ZnTe in No. 194, cell parameters taken from MnTe
functional: DFT-PBE
density of electronic states g(E) within roughly 0.2 eV on either side of the Fermi level: 0.277 states/eV per atom
average v$_F$: 4.996 10⁵ m/s

Fe2Pt2PdNi in Cm
functional: DFT (LDA)
density of electronic states g(E) within roughly 0.2 eV on either side of the Fermi level: 0.925 states/eV per atom
spin polarisation of the electronic states near the Fermi level: -48.17 %
maximum spin magnetic moment on a single atom: 2.893 μB

InAuAlAs$_3$ in No. 8, cell parameters taken from InGaAlAs$_3$
functional: DFT-PBEsol
density of electronic states g(E) within roughly 0.2 eV on either side of the Fermi level: 0.512 states/eV per atom

Ta$_2$NbWC$_4$ in No. 160, under +4.5% shear between [1$\bar{1}$00] and [11$\bar{2}$0]
functional: DFT-r2SCAN
density of electronic states g(E) within roughly 0.2 eV on either side of the Fermi level: 0.333 states/eV per atom

Ta$_2$Nb$_2$CN$_3$ in No. 123, at a pressure of 2 GPa
functional: DFT-PBE
density of electronic states g(E) within roughly 0.2 eV on either side of the Fermi level: 0.475 states/eV per atom

B2 FeAl, (001) biaxial strain, ε = -1.2%
functional: DFT-PBE
density of electronic states g(E) within roughly 0.2 eV on either side of the Fermi level: 1.100 states/eV per atom
average v$_F$: 3.082 10⁵ m/s
spin polarisation of the electronic states near the Fermi level: -74.82 %
maximum spin magnetic moment on a single atom: 0.744 μB
strain energy: 2.949 meV per atom
half-trace of the in-plane stress tensor (compression negative): -3.151 GPa
expt.: unstrained FeAl (Pm-3m): ordered moment 0 μB (for Fe)

bcc Fe
functional: DFT (LDA)
density of electronic states g(E) within roughly 0.2 eV on either side of the Fermi level: 0.948 states/eV per atom
average v$_F$: 4.280 10⁵ m/s
spin polarisation of the electronic states near the Fermi level: 40.02 %
maximum spin magnetic moment on a single atom: 2.052 μB
expt.: ordered moment 2.2 μB (bcc, for Fe, 0 K, neutron diffraction)

Mn$_3$Co$_2$Ni in No. 164
functional: DFT (LDA)
density of electronic states g(E) within roughly 0.2 eV on either side of the Fermi level: 1.479 states/eV per atom
spin polarisation of the electronic states near the Fermi level: 17.45 %
maximum spin magnetic moment on a single atom: 2.766 μB